{"formula": "ordered Mg0.5Zn0.5O", "sg": "P-4m2", "case": "m/n superlattice, m = 2, n = 2", "xc": "PET-MAD-S 1.6 (machine-learned potential)", "volume [Å³/atom]": 12}
{"formula": "Sc2AlGaN4", "sg": "P3m1", "case": "1 + 1 superlattice", "xc": "PET-OMAD-S (machine-learned potential)", "volume [Å³/atom]": 13}
{"formula": "ZrSeTe", "sg": "C2/m", "xc": "PBE+D3(BJ)", "volume [Å³/atom]": 27}
{"formula": "Cd4SSeTe2", "sg": "Pm", "xc": "MACE-MPA-0 (machine-learned potential)", "volume [Å³/atom]": 32}
{"formula": "SnPtSe2S2", "sg": "Cm", "case": "m/n superlattice, m = 1, n = 1", "xc": "rev-vdW-DF2", "volume [Å³/atom]": 22}
{"formula": "LiCuClBr", "sg": "Pm", "case": "m/n superlattice, m = 2, n = 2", "xc": "DFT (LDA)", "volume [Å³/atom]": 20}
{"formula": "PdBrCl", "sg": "R-3m", "case": "m/n superlattice, m = 4, n = 4", "xc": "vdW-DF-cx", "volume [Å³/atom]": 22}
{"formula": "B2 KCl", "sg": "Pm-3m", "xc": "RPBE", "volume [Å³/atom]": 31, "measured": "KCl (Fm-3m): volume = 31.08 Å³/atom (298 K, diffraction)"}
{"formula": "tungsten mononitride", "sg": "P63/mmc", "xc": "DFT-PBE", "volume [Å³/atom]": 10, "measured": "WN (P-6m2): volume = 10.23 Å³/atom (diffraction)"}
{"formula": "Mn6ZnHgCN", "sg": "P4mm", "case": "m/n superlattice, m = 1, n = 1", "xc": "MACE-MPA-0 (machine-learned potential)", "volume [Å³/atom]": 12}
{"formula": "CdMg3Se2S2", "sg": "Pm", "case": "m/n superlattice, m = 2, n = 2", "xc": "TPSS", "volume [Å³/atom]": 26}
{"formula": "Mg2Zn2S3Se", "sg": "Cm", "case": "4 + 4 superlattice", "xc": "DFT-r2SCAN", "volume [Å³/atom]": 22}
{"formula": "In2AlGaAs2P2", "sg": "Pmm2", "case": "1 + 1 superlattice", "xc": "DFT-PBEsol", "volume [Å³/atom]": 24}
{"formula": "anatase hafnium(IV) oxide", "xc": "DFT (LDA)", "volume [Å³/atom]": 13, "measured": "HfO2 (P21/c): volume = 11.53 Å³/atom (diffraction)"}
{"formula": "Cd4S3Se", "sg": "Amm2", "xc": "Stillinger-Weber (force field)", "volume [Å³/atom]": 26}
{"formula": "HfTiPd2Cd2Zn2", "sg": "Pmm2", "case": "m/n superlattice, m = 2, n = 2", "xc": "DFT-PBEsol", "volume [Å³/atom]": 17}
{"formula": "Re3Ir", "sg": "I4/mmm", "xc": "DFT-r2SCAN", "volume [Å³/atom]": 15}
{"formula": "TiGaAl2As4", "sg": "P-4m2", "xc": "rVV10", "volume [Å³/atom]": 24}
{"formula": "HfZrAlAsTe2", "sg": "P-4m2", "case": "2 + 2 superlattice", "xc": "PET-OMat-S (machine-learned potential)", "volume [Å³/atom]": 22}
{"formula": "Ti4GaSn", "sg": "P-3m1", "case": "m/n superlattice, m = 2, n = 2", "xc": "MACE-MPA-0 (machine-learned potential)", "volume [Å³/atom]": 17}
{"formula": "Ta2CN", "sg": "P-6m2", "case": "m/n superlattice, m = 3, n = 3", "xc": "MACE-MPA-0 (machine-learned potential)", "volume [Å³/atom]": 11}
{"formula": "zinc-blende gallium monoarsenide", "sg": "F-43m", "xc": "DFT (LDA)", "volume [Å³/atom]": 22, "measured": "volume = 22.59 Å³/atom (diffraction)"}
{"formula": "rutile-type silicon(IV) oxide", "xc": "rigid-ion Morse (force field)", "volume [Å³/atom]": 8, "measured": "volume = 7.75 Å³/atom (diffraction)"}
{"formula": "ordered Rb0.5K0.5Cl", "sg": "P4/mmm", "case": "m/n superlattice, m = 1, n = 1", "xc": "r2SCAN+D3(BJ)", "volume [Å³/atom]": 28}
{"formula": "CrFeCN", "sg": "P-6m2", "case": "m/n superlattice, m = 3, n = 3", "xc": "DFT-PBE", "volume [Å³/atom]": 10}
{"formula": "hexagonal trisodium bismuthide", "sg": "P63/mmc", "xc": "DFT-PBEsol", "volume [Å³/atom]": 30}
{"formula": "La2BiO2", "sg": "I4/mmm", "xc": "DFT-r2SCAN", "volume [Å³/atom]": 24}
{"formula": "YScIn2Al2N6", "sg": "P3m1", "case": "m/n superlattice, m = 1, n = 1", "xc": "SevenNet-0 (machine-learned potential)", "volume [Å³/atom]": 12}
{"formula": "NbMo3", "sg": "R-3m", "xc": "DFT-r2SCAN", "volume [Å³/atom]": 16}
{"formula": "CsNaTe", "sg": "P4/nmm", "xc": "PBE+D3(BJ)", "volume [Å³/atom]": 39}
{"formula": "zinc-blende gallium(III) antimonide", "sg": "F-43m", "xc": "DFT-r2SCAN", "volume [Å³/atom]": 29}
{"formula": "In2Al2SbAsP2", "sg": "Pmm2", "case": "m/n superlattice, m = 1, n = 1", "xc": "PET-OMat-S (machine-learned potential)", "volume [Å³/atom]": 26}